Calculated properties

trigonal HfTi2N3 (#164), neutral V_Ti defect, 24-atom cell
functional: PBE+rVV10L
density of states within about 0.4 eV of the Fermi energy: 0.334 states/eV per atom

hexagonal ZrMoS4 (#187), neutral V_S defect (next to 3 Zr), 24-atom cell
functional: GFN1-xTB (tight binding)
remark: doubtful: it relaxed to a cell whose proportions differ from the given one's by over 8%
density of states within about 0.4 eV of the Fermi energy: 0.432 states/eV per atom

CaMgNi4 (F-43m)
functional: LDA
density of states within about 0.4 eV of the Fermi energy: 0.909 states/eV per atom

Al2B4N3P3 (Cm)
functional: LDA
density of states within about 0.4 eV of the Fermi energy: 0.094 states/eV per atom

cubic Y3ScCu4 (#229), Sr_Sc defect, 1 in 4
functional: revPBE
density of states within about 0.4 eV of the Fermi energy: 0.748 states/eV per atom

MnP-type CoAs
functional: r²SCAN
density of states within about 0.4 eV of the Fermi energy: 0.515 states/eV per atom

rhombohedral Bi2RuFeO6 (#146), Ge_Bi defect (site 2 of 2), 1 in 6
functional: r²SCAN
remark: not the ground state; doubtful
density of states within about 0.4 eV of the Fermi energy: 0.428 states/eV per atom
spin polarization near EF: -3.71 %
total magnetic moment per cell: 12.81 μB
largest local magnetic moment (spin contribution): 3.757 μB

rock-salt AgF (#225)
functional: PBE+rVV10L
remark: doubtful
density of states within about 0.4 eV of the Fermi energy: 0.171 states/eV per atom

monoclinic Si5C3Ge2 (#8)
functional: r²SCAN
density of states within about 0.4 eV of the Fermi energy: 0.155 states/eV per atom

tetragonal TiW4Ru5 (#123)
functional: PBEsol
density of states within about 0.4 eV of the Fermi energy: 0.849 states/eV per atom

cubic ordered Hf0.25Ti0.75N (#221), neutral V_Ti defect, 32-atom cell
functional: PBEsol
density of states within about 0.4 eV of the Fermi energy: 0.401 states/eV per atom

trigonal NiCo2Si6 (#164)
functional: rSCAN
density of states within about 0.4 eV of the Fermi energy: 0.236 states/eV per atom

W2MoReSe4S4, 2D sheet
functional: PBEsol
remark: doubtful
density of states within about 0.4 eV of the Fermi energy: 0.357 states/eV per atom
spin polarization near EF: 18.66 %

Ga3Al2AsSb4 (Cm), neutral Sb-on-Ga antisite (site 3 of 3), 30-atom cell
functional: r²SCAN
density of states within about 0.4 eV of the Fermi energy: 0.151 states/eV per atom

cubic MnPd2Li (#225), neutral V_Li defect, 32-atom cell
functional: optB88-vdW
density of states within about 0.4 eV of the Fermi energy: 0.327 states/eV per atom
spin polarization near EF: -13.04 %
largest local magnetic moment (spin contribution): 3.783 μB

NbSnS4, 2D sheet
functional: RPBE
remark: doubtful
density of states within about 0.4 eV of the Fermi energy: 0.349 states/eV per atom

tetragonal YMo4N5 (#123), neutral V_Mo defect, 30-atom cell
functional: PBE
density of states within about 0.4 eV of the Fermi energy: 0.532 states/eV per atom

3R-Nb2CS2, P_S defect, 1 in 14
functional: LDA
density of states within about 0.4 eV of the Fermi energy: 0.296 states/eV per atom

ScTaFe2 (Fm-3m), Ni substituting for Fe, 1 in 16
functional: PBEsol
remark: doubtful: the average over energy may be far from the value at the Fermi level itself, and can even change the other way
density of states within about 0.4 eV of the Fermi energy: 0.541 states/eV per atom

hexagonal FeGe (#191)
functional: r²SCAN
density of states within about 0.4 eV of the Fermi energy: 0.547 states/eV per atom
spin polarization near EF: -6.36 %
largest local magnetic moment (spin contribution): 2.303 μB
experiment: ordered moment 1.6 μB (single crystal, for Fe, 4.2 K, single-crystal neutron diffraction)

rock-salt TaC
functional: PBE
density of states within about 0.4 eV of the Fermi energy: 0.317 states/eV per atom

rhombohedral CaHfAs2 (#166), under -0.5% of biaxial strain in the (0001) plane ({111} on the underlying cubic axes)
functional: PBE
density of states within about 0.4 eV of the Fermi energy: 0.165 states/eV per atom

tetragonal BaCuRuAs2 (#119)
functional: RPBE
density of states within about 0.4 eV of the Fermi energy: 0.752 states/eV per atom

Pd2Co3NiO6 (C2/m)
functional: PBE
density of states within about 0.4 eV of the Fermi energy: 0.417 states/eV per atom

TiMoS4 (P-6m2), neutral Mo-on-Ti antisite, 24-atom cell
functional: GFN1-xTB (tight binding)
remark: doubtful: it relaxed to a cell whose proportions differ from the given one's by over 8%
density of states within about 0.4 eV of the Fermi energy: 0.464 states/eV per atom

L11 PtAg (#166), Li_Ag defect, 25% Li
functional: vdW-DF2
density of states within about 0.4 eV of the Fermi energy: 0.411 states/eV per atom

fluorite-type NiSi2, Ge_Si defect, 1 in 16
functional: SCAN
density of states within about 0.4 eV of the Fermi energy: 0.275 states/eV per atom

B2PN (P4/mmm)
functional: PBE
density of states within about 0.4 eV of the Fermi energy: 0.330 states/eV per atom
largest normal-mode wavenumber at the simulation cell's Brillouin-zone center: 653.3 cm-1

trigonal HfZr2N3 (#164), Ta_Zr defect, 1 in 8
functional: PBEsol
density of states within about 0.4 eV of the Fermi energy: 0.335 states/eV per atom

Hf2TeSe3 (P-3m1), Nb substituting for Hf (next to 4 Se and 2 Te), 25% Nb
functional: r²SCAN
density of states within about 0.4 eV of the Fermi energy: 0.304 states/eV per atom

hexagonal SrPd5 (#191), Ba_Sr defect, 1 in 6
functional: r²SCAN
density of states within about 0.4 eV of the Fermi energy: 0.812 states/eV per atom

NiB (Cmcm), neutral B vacancy, 24-atom cell
functional: rev-vdW-DF2
density of states within about 0.4 eV of the Fermi energy: 0.347 states/eV per atom